## ZnCdSe₂ [P-4m2]
HSE06 results
calculated band-gap energy: 1.65 eV
experiment: ZnCdSe2 (alloy, F-43m): band gap = 2.1 eV (experimental value quoted from Adachi's 2009 compilation)

## CuGaS₂ [Cm], Cl substituting for S (next to 3 Cu and 1 Ga), biaxial ε_∥ = -1% on (10-10), doping level 1/16
PBE results
density of states within about 0.4 eV of the Fermi energy: 0.153 states/eV per atom

## In₃AlN₄(11-20) slab [P3m1], 5.1 Å thick film
CHGNet 0.3.0 (machine-learned potential) results
specific surface energy: 0.77 J m⁻²

## KLiAu₂S₂(010) slab [Amm2], 11.7 Å thick film
PBEsol results
remark: doubtful: the cells may differ in a second way, such as a distortion that only some of them made, so their differences needn't come from the stated change
ionization potential (IP): 4.51 eV

## Ca3BN3 [P4/mmm], (110) surface, 12.6 Å film
PBE0@PBE results
ionization potential (IP): 3.88 eV

## SnPtSe4 [P2/m], In substituting for Sn, 1 in 4
rev-vdW-DF2 results
density of states within about 0.4 eV of the Fermi energy: 0.250 states/eV per atom

## B1 LiCl(110) slab, 7.2 Å thick film
HSE06 results
calculated smallest valence-to-conduction band gap at the same k-point: 6.273 eV
experiment: bulk LiCl (Fm-3m): band gap = 9.4 eV

## full-Heusler MnNi₂Ge
PBEsol results
calculated band-gap energy: 0.00 eV

## In₃AlN₃P [Pm], neutral vacancy on the N sublattice (site 1 of 3), pure-element reservoirs, 32-atom supercell
LDA results
remark: doubtful: it includes the strain energy of another functional's geometry
E_form: 2.51 eV

## Ni₂CuZn(110) slab [Fm-3m], 6.1 Å thick film
PBEsol results
remark: doubtful: it includes the strain energy of another functional's geometry
specific surface energy: 2.04 J m⁻²

## RuCuAl(110) slab [F-43m], 4.0 Å thick film
PW91 results
ionization potential (IP): 4.30 eV

## L12 Pd₃Pt [Pm-3m]
PBE results
remark: doubtful: it includes the strain energy of another functional's geometry
mixing energy relative to Pt and Pd in the Fm-3m structure: -12.38 meV atom⁻¹

## HfSnO₄ [Cmmm]
PBEsol results
length of lattice vector a: 6.774 Å
lattice parameter b: 6.825 Å
lattice constant c: 3.195 Å
volumetric mass density: 8.122 g/cc
mean nearest-neighbor separation: 2.073 Å
shortest interatomic distance: 2.068 Å

## ScCd3, (0001) film, about 10 Å thick, with Zn for the outermost Cd
HSEsol results
calculated band-gap energy: 0.00 eV

## Mg₂ZnS₃ [Immm], Cu substituting for Zn, 1 out of 5
PBE results
ΔE_sub: 1.40 eV

## Ti₃NbAl₂C₂ [P3m1]
PBE results
density of states within about 0.4 eV of the Fermi energy: 0.380 states/eV per atom

## SbPO4 [P21/m], sheet, 2 layers
PBE+D4 results
electron affinity (EA): 2.76 eV

## fcc Pd(111) slab, 6.7 Å thick film
PBEsol results
mean nearest-neighbor separation: 2.739 Å
distance between the top and bottom atomic planes of the slab: 4.474 Å
shortest interatomic distance: 2.739 Å

## Rb₂SBr₃I₃ [R3m]
PBEsol results
remark: doubtful
average high-frequency dielectric constant: 6.694
polarization-averaged long-wavelength refractive index: 2.587

## InGa₂AlP₄ [P-4m2]
PBEsol results
length of lattice vector a: 3.924 Å
lattice constant c: 11.14 Å

## ScTlSe2 [R-3m], (11-20) surface, 7.8 Å film
LAK results
electron affinity (EA): 3.38 eV

## C [Fd-3m], (111) surface, 12.3 Å film, hydrogen-capped
rev-vdW-DF2 results
electron affinity (EA): 1.35 eV

## Sn₃Si [Fmm2]
MACE-MPA-0 (machine-learned potential) results
Voigt–Reuss–Hill shear modulus: 12.93 GPa
Hill Young's modulus E_H: 35.09 GPa
mixing energy relative to Si and Sn in the I4/mmm structure: 101.1 meV atom⁻¹

## W2MoSi6 [C2/m]
WC+SOC results
calculated band-gap energy: 0.00 eV

## Cu₃Ni(111) slab [Pm-3m], 6.1 Å thick film
r2SCAN+rVV10 results
remark: doubtful
density of states within about 0.2 eV of the Fermi energy: 0.453 states/eV per atom

## ZnSnCTe(11-20) slab [R3m], 3.8 Å thick film
LDA results
remark: doubtful: it includes the strain energy of another functional's geometry
specific surface energy: 0.37 J m⁻²

## Ba2N [R-3m], (11-20) surface, 8.1 Å film
PBE results
specific surface energy: 0.17 J m⁻²

## WSSe, neutral vacancy on the Se sublattice (site 3 of 3) in a sheet, pure-element reservoirs, 27-atom supercell
PBEsol results
remark: doubtful: it includes the strain energy of another functional's geometry
E_form: 2.81 eV

## Mg₁₆In₂Al₃Sn₃ [P1], large pair separation
PBE results
density of states within about 0.4 eV of the Fermi energy: 0.414 states/eV per atom
pair association energy (negative favors association): -0.034 eV

## B2 CsCl
r2SCAN results
B_0: 18 GPa
experiment: bulk modulus = 18.22 GPa (CsCl type, single crystal, 286 K, adiabatic, ultrasonic pulse)

## beta-Ge₃N₄(0001) slab, 7.7 Å thick film
LDA results
electron affinity (EA): 5.49 eV

## α-SnO [P4/nmm], two-dimensional (2D) nanosheet, 3L
PBEsol results
electron affinity (EA): 3.91 eV
experiment: SnO (P4/nmm): electron affinity = 3.8 eV (printed film about 4 nm thick, UPS)